Calculated properties

## (100)-oriented RbO surface in Immm, #71, t_film = 12.5 Å
LAK results
valence band maximum below the vacuum level: 2.14 eV

## MgNSe₃, nanosheet
DFT-LDA results
valence band maximum below the vacuum level: 5.68 eV

## (110)-oriented cadmium telluride surface, t_film = 9.4 Å
DFT-LDA results
valence band maximum below the vacuum level: 5.48 eV
experimental value: ionisation energy = 5.8 eV ((110) face)

## Pb3STe2 in I4/mmm, (100) surface, 11.1 Å film
DFT (PBEsol) results
valence band maximum below the vacuum level: 4.47 eV

## Hf₂ZrS₆, nanosheet
optB88-vdW results
valence band maximum below the vacuum level: 6.80 eV

## (112̄0)-oriented YAlO₃ surface in P3m1, #156, t_film = 9.9 Å
DFT (PBE) results
valence band maximum below the vacuum level: 5.89 eV

## In5GaSe6, neutral Ga-on-Se antisite (site 5 of 6) in a sheet, 36-atom cell
r2SCAN meta-GGA results
remark: doubtful
valence band maximum below the vacuum level: 5.16 eV

## CuCrF4 in Cmmm, (100) surface, 6.8 Å film
DFT (PBEsol) results
remark: doubtful
valence band maximum below the vacuum level: 5.73 eV

## CsCl-type TlI in Pm-3m, (110) surface, 5.9 Å film
DFT (PBEsol) results
valence band maximum below the vacuum level: 5.41 eV
experimental value: TlI (Cmcm): ionisation energy = 5.6 eV (photoelectric emission)

## (112̄0)-oriented Li₂HCl surface in R3̄m, #166, t_film = 11.6 Å
PW91 results
valence band maximum below the vacuum level: 5.44 eV

## indium phosphide, film with its surfaces parallel to the (110) planes, ~8 Å thick, outermost P replaced by Sb
HSE03 results
valence band maximum below the vacuum level: 4.51 eV

## YScN2 in P4/nmm, (100) surface, 6.7 Å film
r2SCAN meta-GGA results
valence band maximum below the vacuum level: 3.18 eV

## (010)-oriented GaCuSSe surface in Cc, #9, t_film = 15.4 Å
DFT (PBE) results
valence band maximum below the vacuum level: 5.14 eV

## (112̄0)-oriented wurtzite gallium antimonide surface in P6₃mc, #186, t_film = 6.5 Å
DFT-LDA results
valence band maximum below the vacuum level: 5.12 eV
experimental value: GaSb (F-43m): ionisation energy = 4.8 eV (photoemission threshold)

## (010)-oriented tantalum pentoxide surface in Cmmm, #65, t_film = 19.3 Å
HSE06@PBE results
valence band maximum below the vacuum level: 6.79 eV

## Al2GeSiO7 in Cm, (010) surface, 11.8 Å film
DFT (PBEsol) results
valence band maximum below the vacuum level: 7.14 eV

## (001)-oriented rutile hafnium oxide surface in P4₂/mnm, #136, t_film = 9.7 Å
r2SCAN meta-GGA results
valence band maximum below the vacuum level: 6.27 eV

## SnGe5 in C2/m, (001) surface, 10.7 Å film, hydrogen-capped
HSEsol results
valence band maximum below the vacuum level: 5.00 eV

## (112̄0)-oriented Si₂CGe surface in P3m1, #156, t_film = 3.5 Å
optB88-vdW results
valence band maximum below the vacuum level: 4.70 eV

## thortveitite-type In2Ge2O7 in C2/m, (110) surface, 10.6 Å film
optB88-vdW results
valence band maximum below the vacuum level: 7.73 eV

## (112̄0)-oriented Ge₃Si surface in R3m, #160, 12.0 Å film with H-terminated surfaces
DFT (PBEsol) results
valence band maximum below the vacuum level: 4.31 eV

## (010)-oriented Zn₃Hg₂S₄Se surface in Imm2, #44, t_film = 5.9 Å
DFT-LDA results
valence band maximum below the vacuum level: 5.37 eV

## Bi₂MnTe₄ in R3̄m, #166, nanosheet, 2-layer stack
DFT-LDA results
valence band maximum below the vacuum level: 4.77 eV

## (101̄0)-oriented wurtzite cadmium selenide surface in P6₃mc, #186, t_film = 11.2 Å
HSE06@PBE results
valence band maximum below the vacuum level: 6.22 eV
experimental value: CdSe (P63mc): ionisation energy = 6.65 eV